Calculated properties

| Crystal | Space group | Case | Method | Remark | Result | observed |
|---|---|---|---|---|---|---|
| hexagonal Cr2 Mo1 N3 | P$\bar{6}$2c, No. 190 | - | SevenNet-l3i5 (machine-learned potential) | - | transverse speed of sound in a polycrystal 4.404 km/s; elastic Debye temperature 708.7 K | - |
| trigonal Cr1 N6 Nb4 Ta1 | P3m1, No. 156 | - | MACE-MPA-0 (machine-learned potential) | - | bulk modulus 321 GPa | - |
| δ-NbN | - | - | r²SCAN | - | density of states within about 0.2 eV of the Fermi level 0.504 states/eV per atom | - |
| TaVCSi | R3m | at 5 GPa | GGA-PBE | - | volume 13 Å³/atom | - |
| orthorhombic Al8 Eu1 La1 | Cmmm, No. 65 | - | PET-OMat-S (machine-learned potential) | - | formation energy -0.3 eV/atom | - |
| tetragonal Fe1 Nd2 O6 Sc1 | P4/mmm, No. 123 | on the lattice of La2FeScO6 | HSE | - | calculated band gap 0.0 eV | - |
| K3Sb | P63/mmc | at 2 GPa | vdW-DF2 | doubtful | hole mass (harmonic mean over directions) 1.163 m_e | - |
| Hf1 S4 V1 | - | isolated sheet, +1.6% uniaxial strain in its plane, at right angles to a shortest lattice vector, other dimensions held | DFT-LDA | - | work function 6.0 eV | - |
| orthorhombic Al11 Ga1 | Amm2, No. 38 | - | PBE+D3 | - | calculated band gap 0.0 eV | - |
| monoclinic Ni1 Pt3 Si2 Ti2 | Pm, No. 6 | - | GGA-PBEsol | doubtful: it includes the strain energy of another functional's geometry | formation energy -0.7 eV/atom | - |
| trigonal Ge2 Sc2 Te5 | P$\bar{3}$m1, No. 164 | +0.75% biaxial strain in the (0001) plane | HSE | - | calculated band gap 1.1 eV | - |
| triclinic Co1 Fe1 O6 V2 | P$\bar{1}$, No. 2 | - | PBE+U | - | formation energy -2.0 eV/atom | - |
| NbWTi2Se8 | P3m1 | at 6 GPa | r²SCAN | - | density of states within about 0.4 eV of the Fermi level 0.374 states/eV per atom | - |
| VSnS4 | - | sheet | GGA-PBEsol | - | density of states within about 0.2 eV of the Fermi level 0.425 states/eV per atom; spin polarisation near the Fermi level 50.20 %; largest spin moment on one atom 0.623 μB | - |
| Mo2V2S7Te | P3m1 | +2% biaxial strain in the (0001) plane | PBE+D3(BJ) | - | magnetic moment 0.1 μB/atom | - |
| orthorhombic ordered Ga$_{0.5}$Al$_{0.5}$N | Pmn2$_{1}$, No. 31 | - | PW91 | - | hole mass (harmonic mean over directions) 0.625 m_e | - |
| tetragonal Nb3 Ni1 Zn1 | I4mm, No. 107 | - | GGA-PBE | - | volume 16 Å³/atom | - |
| trigonal Ag2 Ga2 S1 Se3 | P3m1, No. 156 | - | PBE+D4 | - | density of states within about 0.2 eV of the Fermi level 0.406 states/eV per atom | - |
| InAlO3 | R32 | - | GGA-PBEsol | - | lattice constant a 5.192 Å; lattice constant c 13.61 Å; density 5.952 g/cm³; mean distance to the nearest neighbour 1.973 Å; shortest distance from Al to its first shell of neighbours 1.925 Å; longest distance from Al to its first shell of neighbours 1.983 Å | - |
| tetragonal Nb1 O6 Sr2 Zr1 | I4/m, No. 87 | - | SCAN | - | density of states within about 0.2 eV of the Fermi level 0.240 states/eV per atom | - |
| simple cubic Bi | Pm$\bar{3}$m, No. 221 | - | PET-OMat-S (machine-learned potential) | - | volume 35 Å³/atom | Bi (R-3m): volume 35.38 Å³/atom (diffraction) |
| trigonal ordered Sc$_{0.5}$In$_{0.5}$N | P3m1, No. 156 | +1.2% biaxial strain in the (0001) plane | GGA-PBE | - | lattice constant a 3.608 Å; lattice constant c 5.476 Å; density 5.051 g/cm³; mean distance to the nearest neighbour 2.138 Å; shortest distance from Sc to its first shell of neighbours 2.113 Å; longest distance from Sc to its first shell of neighbours 2.141 Å | - |
| rhombohedral ordered CsCl$_{0.5}$I$_{0.5}$ | R$\bar{3}$m, No. 166 | - | GW (G0W0@PBEsol) | - | calculated band gap 6.4 eV | - |
| cubic Cd3 Na2 S4 | P$\bar{4}$3m, No. 215 | - | GGA-PBEsol | - | lowest optical phonon at the zone centre (negative if imaginary) 54.98 cm⁻¹; mean electronic relative permittivity 5.364 | - |
| tetragonal O6 Pb1 Sr1 Ti2 | P4/mmm, No. 123 | +1.5% biaxial strain in the (001) plane, other dimensions held | revTPSS | doubtful | hole mass (harmonic mean over directions) 1.494 m_e | - |
| trigonal ordered Zr$_{0.5}$Ti$_{0.5}$S$_{2}$ | P$\bar{3}$m1, No. 164 | +3% biaxial strain in the (0001) plane, other dimensions held | GW (G0W0@PBE) | - | calculated band gap 1.1 eV | - |
| Ruddlesden–Popper Li$_{2}$SrTa$_{2}$O$_{7}$ | I4/mmm, No. 139 | - | GGA-PBEsol | - | lowest optical phonon at the zone centre (negative if imaginary) 71.89 cm⁻¹; mean electronic relative permittivity 4.678; long-wavelength refractive index (mean over directions) 2.163; birefringence (extraordinary less ordinary index) -0.105 | - |
| trigonal Cr2 Mo1 N4 W1 | P3m1, No. 156 | P3m1 order with 14% unlike pairs | MACE-MPA-0 (machine-learned potential) | - | volume 9 Å³/atom | - |
| cubic Au1 Sb2 | Fm$\bar{3}$m, No. 225 | - | MACE-MPA-0 (machine-learned potential) | - | volume 27 Å³/atom | volume 24.57 Å³/atom (diffraction) |
| trigonal ordered WS$_{1.5}$Se$_{0.5}$ | P3m1, No. 156 | - | r2SCAN+D3(BJ) | - | volume 19 Å³/atom | - |
| beta-SnS | Cmcm, No. 63 | - | DFT-LDA | - | calculated band gap 0.3 eV | SnS (alpha-SnS, orthorhombic Pnma): band gap 1.05 eV |
| Ge1 Sb2 Te4 | - | isolated sheet, +2% uniaxial strain along a shortest lattice vector | PET-OMat-S (machine-learned potential) | - | energy relative to the unstrained cell 1.540 meV/atom; uniaxial stress, positive in tension 1.032 N/m | - |